LDA gives Ga₃Al₃Sb₂PAs₃ in Cm a volume per atom of 23.9 Å3/atom.

N12 gives In₃Al₄P₂As₅ in Cm a volume per atom of 23.7 Å3/atom.

r2SCAN gives Cs₂RbFeF₆ in Fm3̄m a volume per atom of 19.6 Å3/atom.

EAM (force field) predicts that Ti₃Pt₅Ag₄ in Cm has a volume per atom of 16.0 Å3/atom.

PBEsol predicts that SrCaPd2CuGe3 in P1 has a volume per atom of 19.6 Å3/atom.

PBEsol gives Au₃In₄Sn₂ in I4̄m2 a volume per atom of 23.8 Å3/atom.

MACE-MPA-0 (machine-learned potential) gives Cr₃W₃Os₂S₈ in P1 a volume per atom of 14.9 Å3/atom.

PBEsol gives Sr₅CaHfO₈ in Immm a volume per atom of 16.6 Å3/atom.

SevenNet-0+D3(BJ) (machine-learned potential) predicts that As₂OSeS in C2/m has a volume per atom of 20.0 Å3/atom.

r²SCAN+D3(BJ) predicts that Sb₂ScBiSe₃Te₃ in Pm has a volume per atom of 29.8 Å3/atom.

r2SCAN gives Ti₆O in Cmmm a volume per atom of 15.0 Å3/atom. Measurements on Ti6O (P-31m) find a volume of 15.43 Å³/atom (diffraction).

rVV10 gives HfSnTe2 in P4mm a volume per atom of 27.5 Å3/atom.